Computed values

| Compound | Space group | System | Method | Remark | Result | measured |
|---|---|---|---|---|---|---|
| Li3ZnInSi2 | P63mc | - | r2SCAN+rVV10 | - | magnetic moment 0.00 Bohr magnetons per atom | - |
| HoNa3Cl6 | P21/c | - | r2SCAN+rVV10 | 4f moments left out | magnetic moment 0.00 Bohr magnetons per atom | - |
| Ga4V2Sc | I4/mmm | - | PBE | - | formation energy -0.41 eV atom⁻¹ | - |
| Zr2As | C2/m | - | r2SCAN | - | calculated energy band gap 0.00 eV | - |
| Ir3TeBr7 | Cm | - | G0W0 with spin-orbit coupling | - | calculated energy band gap 2.05 eV | - |
| iron monoboride (FeB) | I41/amd | - | r2SCAN | - | formation energy -0.26 eV atom⁻¹ | FeB (Pnma): formation enthalpy = -71.2 kJ/mol (powder, 298 K) |
| PdBaF2 | Fm-3m | - | PBE | - | magnetic moment 0.00 Bohr magnetons per atom | - |
| KGe2N3 | Cmc21 | start: r²SCAN | G₀W₀@r2SCAN | - | minimum direct gap from r²SCAN-based G₀W₀ 3.57 eV; offset of the smallest direct gap above the band gap in G0W0 starting from r2SCAN 0.00 eV | - |
| GaCaGe | P63/mmc | - | r2SCAN | - | D_calc 4.56 g/cm^3; E_hull (compound itself excluded from the hull) -38 meV atom⁻¹; E_coh per atom 3.55 eV atom⁻¹; density of states at the Fermi level 0.24 per eV per atom | - |
| V2MnBr6 | Pnn2 | - | r2SCAN+rVV10 | - | D_calc 4.65 g/cm^3; E_coh per atom 3.68 eV atom⁻¹ | - |
| GaY2As | Cmcm | - | r2SCAN | - | magnetic moment 0.00 Bohr magnetons per atom | - |
| SrAu2In2 | Pnma | - | r2SCAN | - | D_calc 9.53 g/cm^3; E_hull (compound itself excluded from the hull) -15 meV atom⁻¹; E_coh per atom 3.33 eV atom⁻¹; density of states at the Fermi level 0.43 per eV per atom | - |